{"compound": "Ag3SiF7", "space_group": "Cm", "method": "HSE06+BSE", "E_B of the lowest-lying direct exciton [eV]": 1.459, "energy of the first bright exciton [eV]": 2.181}
{"compound": "SnSi4C3Ge2", "space_group": "Cm", "method": "HSE12", "atomic volume [Å^3/atom]": 14.9}
{"compound": "SiGe", "space_group": "Pmma", "method": "GGA-PBEsol", "atomic volume [Å^3/atom]": 21.3}
{"compound": "AlMn2Ge", "space_group": "I4mm", "system": "+1% uniaxial strain parallel to [110]", "method": "r²SCAN", "atomic volume [Å^3/atom]": 13.4}
{"compound": "V3Ba2O9", "space_group": "P21", "system": "-0.5% (001) biaxial strain", "method": "GGA-PBEsol", "maximum local spin moment [μ_B]": 0.713, "strain energy [meV per atom]": 0.286, "average of the two in-plane principal stresses (tension taken as positive) [GPa]": -0.637}
{"compound": "ordered YSb0.2P0.8", "space_group": "Immm", "method": "DFT-LDA", "remark": "doubtful: it includes the strain energy of another functional's geometry", "ΔH_f [eV atom⁻¹]": -1.58}
{"compound": "SnSrSSe", "space_group": "P4/mmm", "method": "GGA-PBEsol", "atomic volume [Å^3/atom]": 26.7}
{"compound": "Nb", "space_group": "Fddd", "measured": "Nb (Im-3m): volume 18.07 Å³/atom (diffraction)", "method": "OFR2", "atomic volume [Å^3/atom]": 18.0}
{"compound": "W2InGaO8", "space_group": "Imm2", "system": "at 3 GPa", "method": "HSE", "density of states N(E) averaged over approximately E_F ± 0.4 eV [states/eV per atom]": 0.298}
{"compound": "CaCdAl8O14", "space_group": "C2", "system": "+1.5% uniaxial strain along [010], other dimensions held", "method": "GGA-PBEsol", "static dielectric constant ε_0": 21.3}
{"compound": "ordered Hf0.5Zr1.5Au", "space_group": "P4mm", "method": "HISS", "density of states N(E) averaged over approximately E_F ± 0.2 eV [states/eV per atom]": 0.262}
{"compound": "boron nitride", "space_group": "P-6m2", "system": "pressure: 3 GPa", "measured": "BN (F-43m) at ambient pressure: volume 5.91 Å³/atom (diffraction)", "method": "DFT-LDA", "atomic volume [Å^3/atom]": 8.1}
{"compound": "ordered W0.125Mo0.875", "space_group": "I4/mmm", "method": "r²SCAN", "e-ph resistivity at 300 K (I ∥ ab) [μΩ·cm]": 6.257, "c-axis resistivity due to electron-phonon scattering at 300 K [μΩ·cm]": 6.718, "total EPC strength λ": 0.398, "300 K electron mean free path [nm]": 12.33}
{"compound": "VTlK2Se4", "space_group": "I-42m", "system": "+2% uniaxial strain parallel to [001]", "method": "HSE", "lowest zone-center optical phonon frequency (negative if imaginary) [1/cm]": 37.52}
{"compound": "AlYCd", "space_group": "P63/mmc", "method": "GGA-PBEsol", "elastic modulus C33 [GPa]": 87.99, "elastic modulus C44 [GPa]": 55.32, "Hill-averaged Poisson ratio": 0.233, "longitudinal wave speed c_L in a polycrystal [km s⁻¹]": 4.859, "transverse sound velocity v_t of the polycrystalline aggregate [km s⁻¹]": 2.868, "Debye temperature (elastic) [K]": 337.1}
{"compound": "indium tantalate", "space_group": "C2/m", "system": "+1.5% strain along [010], no Poisson relaxation", "method": "r²SCAN", "lowest zone-center optical phonon frequency (negative if imaginary) [1/cm]": 60.23, "⟨ε_∞⟩": 3.933, "directionally averaged long-wavelength refractive index": 1.983}
{"compound": "RbCsHOCl", "space_group": "P1", "method": "DFT-LDA", "computed E_g^dir [eV]": 3.041}
{"compound": "ordered SrS0.75Se0.25", "space_group": "Pm-3m", "method": "PET-OMAD-S (machine-learned potential)", "longitudinal wave speed c_L in a polycrystal [km s⁻¹]": 4.738, "transverse sound velocity v_t of the polycrystalline aggregate [km s⁻¹]": 2.780, "Debye temperature (elastic) [K]": 304.3}
{"compound": "Cu2BaTe2", "space_group": "P-3m1", "method": "r²SCAN", "lowest zone-center optical phonon frequency (negative if imaginary) [1/cm]": 38.66}
{"compound": "Al6BAs7", "space_group": "R3m", "system": "cell parameters taken from Al6BP7", "method": "TASK", "computed E_g^dir [eV]": 1.210}
{"compound": "TiNb5", "space_group": "Cmmm", "system": "at 5 GPa", "method": "r²SCAN", "density of states N(E) averaged over approximately E_F ± 0.2 eV [states/eV per atom]": 1.429}
{"compound": "KNbO2", "space_group": "R3m", "method": "r²SCAN", "remark": "without LO-TO splitting", "highest Γ-point phonon frequency [1/cm]": 634}
{"compound": "NiZn2Ba", "space_group": "R-3m", "method": "GGA-PBEsol", "ρ(300 K) [μΩ·cm]": 35.2}
{"compound": "Pd6ZrSb", "space_group": "P4/mmm", "method": "LDA (VWN)", "density of states N(E) averaged over approximately E_F ± 0.2 eV [states/eV per atom]": 0.480}
{"compound": "HfCu", "space_group": "Pmma", "system": "on the lattice of HfPd", "method": "HSE", "density of states N(E) averaged over approximately E_F ± 0.2 eV [states/eV per atom]": 0.924, "average Fermi velocity [10⁵ m/s]": 2.797}
{"compound": "LiRbGeF6", "space_group": "P312", "method": "GGA-PBEsol", "remark": "without LO-TO splitting", "highest Γ-point phonon frequency [1/cm]": 585}
{"compound": "hexagonal gadolinium(III) oxide", "space_group": "P-3m1", "system": "-1.2% (10-10) biaxial strain", "method": "HISS", "magnetic moment [Bohr magnetons per atom]": 2.80}
{"compound": "AuF2", "space_group": "Cmce", "system": "-1% uniaxial strain along [001]", "method": "r²SCAN+D3(BJ)", "d_max from F to its first coordination shell [Å]": 2.088, "average lateral strain [%]": 0.395}
{"compound": "2H-copper(I) aluminate", "system": "+0.8% (10-10) biaxial strain", "measured": "unstrained CuAlO2 (delafossite, 2H, P63/mmc): a = 2.863, c = 11.314 Å; unstrained CuAlO2 (rhombohedral, R-3m): density 5.104 g/cm³ (X-ray)", "method": "HSE", "lattice constant c [Å]": 11.38, "mass density [g/cm3]": 5.048, "mean NN distance [Å]": 1.883, "shortest O–neighbor distance in the first coordination shell [Å]": 1.876, "d_max from O to its first coordination shell [Å]": 1.919, "strain along the (10-10) plane normal [%]": -0.416}
{"compound": "strontium stannate", "space_group": "Cmcm", "measured": "SrSnO3 (Pnma): volume 13.07 Å³/atom (diffraction)", "method": "rigid-ion Morse (force field)", "atomic volume [Å^3/atom]": 13.3}
{"compound": "InAg7", "space_group": "Fm-3m", "method": "vdW-DF-C09", "density of states N(E) averaged over approximately E_F ± 0.2 eV [states/eV per atom]": 0.199}
{"compound": "Zn2RuY3", "space_group": "P4/mmm", "method": "HSE", "density of states N(E) averaged over approximately E_F ± 0.2 eV [states/eV per atom]": 0.612}